Computed values

Formula, Space group, Case, Functional, Result, expt.
ScSi2TaO8, I-4m2, +0.75% biaxial strain in the (110) plane, DFT-PBEsol, ε_s 13.8, -
CNTaZr, P3m1, -2.4% strain applied along the [1-100] axis, r2SCAN+D3(BJ)-ATM, N(E) within ~0.2 eV of E_F 0.657 states/eV per atom; average electron speed at the Fermi level 3.049 10⁵ m/s; strain-induced change in total energy 8.840 meV/atom; uniaxial tensile stress (negative in compression) -10.21 GPa, -
AlGaO3, R3, +2.25% (0001) biaxial strain, HSE06@PBE, calculated minimum direct band gap 4.776 eV, "AlGaO3 (alloy, R-3c): band gap = 6.45 eV (film, XPS energy-loss onset)"
CoFe3MnPd3, Pmm2, -, SevenNet-l3i5 (machine-learned potential), bulk modulus K 166 GPa, -
orthorhombic SbZn, -, +1% strain applied along the [100] axis, DFT-r2SCAN, lowest optical phonon frequency at Γ (imaginary shown as negative) 41.84 cm⁻¹, -
SeSn, -, "freestanding sheet, in-plane ε_xx = ε_yy = -1%", DFT-PBE, IP 4.25 eV, -
AlCu2InO4, P-3m1, -, DFT-PBEsol, bulk modulus K 153 GPa, -
beta-Co, -, (111)-layered antiferromagnetic order, DFT-PBEsol, density ρ 9.948 g/cm^3; average nearest-neighbor distance ⟨d_NN⟩ 2.405 Å, "Co (fcc, Fm-3m): density = 8.8 g/cm³ (298 K)"